| Crystal | Space group | Case | Method | Remark | Result | measured |
|---|---|---|---|---|---|---|
| scheelite LuNbO4 | I41/a | +1% biaxial strain in the (001) plane | PBEsol | - | calculated bandgap 3.69 eV | - |
| Pt3CdO6 | Cmmm | on the lattice of Pt3ZnO6 | HSE06 | - | calculated bandgap 1.35 eV | - |
| CrCdInF6 | P312 | - | r2SCAN | - | ΔHf -2.58 eV atom⁻¹ | - |
| Cu2Al3 | P-3m1 | - | PBEsol | - | D(E) averaged from about 0.2 eV below to about 0.2 eV above EF 0.263 states/eV per atom; VRH shear modulus G 49.91 GPa; modulus of elasticity (Hill average) 130.3 GPa; C11 186.9 GPa; C12 87.88 GPa; C13 56.56 GPa | - |
| zinc blende silicon carbide | - | -0.5% biaxial strain in the (111) plane | EDIP (force field) | without LO-TO splitting | ω_max(Γ) 1100 cm-1 | unstrained SiC (3C (zinc blende), F-43m): highest zone-centre phonon = 797.5 cm⁻¹ (292 K, FTIR reflectance) |
| LuInN2 | I41/amd | - | HSE06 | - | calculated lowest direct band-gap energy E_dir 2.242 eV | - |
| Cs2Rb2BeAsP | R3m | - | HSE06 | - | V/N 40.1 A^3/atom | - |
| Pb4CGe3 | P-4m2 | -1.5% biaxial strain in the (001) plane | HSE06 | - | frequency of the lowest Γ-point optical mode (negative values denote imaginary frequencies) 28.01 cm-1 | - |
| LaRhPt | Imma | - | PBEsol | - | ΔHf -0.90 eV atom⁻¹ | - |
| SbNO | Cc | - | HSE06 | without LO-TO splitting | ω_max(Γ) 928 cm-1 | - |
| Li2GeMoN4 | I-4 | - | r2SCAN | - | V/N 11.8 A^3/atom | - |
| SrCoCu2O4 | P4/mmm | - | r2SCAN | doubtful | V/N 13.3 A^3/atom | - |